Calculated properties

DFT (LDA) gives GaHgSeTe in P-6m2 (remark: doubtful) a density of states within about 0.2 eV of the Fermi level of 0.038 states/eV per atom.
r2SCAN+rVV10 gives Ag3Co3Fe2 in P4mm (-0.75% axial strain in the [001] direction) a density of states within about 0.2 eV of the Fermi level of 0.627 states/eV per atom and a largest spin moment on one atom of 3.136 μB.
DFT-PBE gives NiPt3GeSi3 in Pm (P = 8 GPa) a density of states within about 0.2 eV of the Fermi level of 0.265 states/eV per atom.
TPSS gives KHgCl3 in Pm-3m a density of states within about 0.2 eV of the Fermi level of 0.060 states/eV per atom.
PW91 predicts that NbTaN2 in Imm2 (-2% biaxial strain parallel to (100)) has a density of states within about 0.2 eV of the Fermi level of 0.072 states/eV per atom, an energy relative to the unstrained cell of 20.86 meV/atom and a mean in-plane stress, positive in tension of -15.48 GPa.
DFT-PBEsol predicts that Co3Ge2Se2 in R-3m has a density of states within about 0.2 eV of the Fermi level of 0.661 states/eV per atom.
DFT-PBE gives Au2LiAs2 in I4/mmm a density of states within about 0.2 eV of the Fermi level of 0.236 states/eV per atom.
optB88-vdW predicts that 1T-PtSe2 in P-3m1 (remark: doubtful: it relaxed to a cell whose proportions differ from the given one's by over 8%) has a density of states within about 0.2 eV of the Fermi level of 0.155 states/eV per atom, a mean Fermi velocity of 3.412 10⁵ m/s, a shear modulus (Hill average) of 27.05 GPa, a Young's modulus (Hill average) of 67.01 GPa, an elastic constant C11 of 157.0 GPa and an elastic constant C12 of 50.01 GPa.
DFT-PBE predicts that L21 Zn2AgAu has a density of states within about 0.2 eV of the Fermi level of 0.245 states/eV per atom and a mean Fermi velocity of 14.11 10⁵ m/s.
DFT-PBEsol predicts that Pb2CaLi in F-43m has a density of states within about 0.2 eV of the Fermi level of 0.439 states/eV per atom and a mean Fermi velocity of 6.142 10⁵ m/s.
DFT-PBEsol predicts that AgTi2 in I4/mmm (P = 4.5 GPa) has a density of states within about 0.2 eV of the Fermi level of 0.731 states/eV per atom and a mean Fermi velocity of 3.287 10⁵ m/s.
DFT (LDA) gives Nb2TaHfN4 in P2/m (P = 2.5 GPa) a density of states within about 0.2 eV of the Fermi level of 0.371 states/eV per atom.
DFT (LDA) predicts that Fe2In2CSe in P4mm has a density of states within about 0.2 eV of the Fermi level of 0.524 states/eV per atom.
MS2 predicts that hcp Ru in P63/mmc has a density of states within about 0.2 eV of the Fermi level of 0.754 states/eV per atom and a mean Fermi velocity of 7.032 10⁵ m/s.
DFT-PBE predicts that FeMoTi2 in P2/m has a density of states within about 0.2 eV of the Fermi level of 1.135 states/eV per atom, a mean Fermi velocity of 3.089 10⁵ m/s, a spin polarisation near the Fermi level of -1.75 % and a largest spin moment on one atom of 0.837 μB.
revPBE predicts that AuLi2Sb in F-43m (+1.6% axial strain in the [111] direction) has a density of states within about 0.2 eV of the Fermi level of 0.075 states/eV per atom.
DFT-PBE gives SrZn2Ge2 in I4/mmm a density of states within about 0.2 eV of the Fermi level of 0.241 states/eV per atom.
rev-vdW-DF2 gives Ga2PdLa in Cmmm (P = 9 GPa) a density of states within about 0.2 eV of the Fermi level of 0.617 states/eV per atom.
DFT-PBEsol gives rock-salt hafnium nitride a density of states within about 0.2 eV of the Fermi level of 0.302 states/eV per atom, a mean Fermi velocity of 11.01 10⁵ m/s, a shear modulus (Hill average) of 167.0 GPa, a Young's modulus (Hill average) of 421.0 GPa, an elastic constant C11 of 650.5 GPa and an elastic constant C12 of 114.1 GPa. Experimentally, it has a shear modulus of 174 GPa (rock salt), a Young's modulus of 530 GPa (fcc), a C11 of 679 GPa (295 K, neutron scattering) and a C12 of 119 GPa (rock salt).
DFT-PBE predicts that AlMgNi6C2 in P4/mmm (-1.5% biaxial strain parallel to (001)) has a density of states within about 0.2 eV of the Fermi level of 0.552 states/eV per atom, an energy relative to the unstrained cell of 5.868 meV/atom and a mean in-plane stress, positive in tension of -5.877 GPa.
r2SCAN+rVV10 gives zinc germanium nitride in P-6m2 a density of states within about 0.2 eV of the Fermi level of 0.350 states/eV per atom.
DFT (r2SCAN) predicts that Mo3HfN4 in P-3m1 (-1.5% biaxial strain parallel to (0001)) has a density of states within about 0.2 eV of the Fermi level of 0.339 states/eV per atom, an energy relative to the unstrained cell of 9.441 meV/atom and a mean in-plane stress, positive in tension of -9.707 GPa.
revTPSS predicts that SnPbGe2 in R3m has a density of states within about 0.2 eV of the Fermi level of 0.111 states/eV per atom.
DFT (LDA) gives Al4NiPt3 in R3 (+1% biaxial strain parallel to (0001)) a density of states within about 0.2 eV of the Fermi level of 0.190 states/eV per atom, an energy relative to the unstrained cell of 2.790 meV/atom and a mean in-plane stress, positive in tension of 3.215 GPa.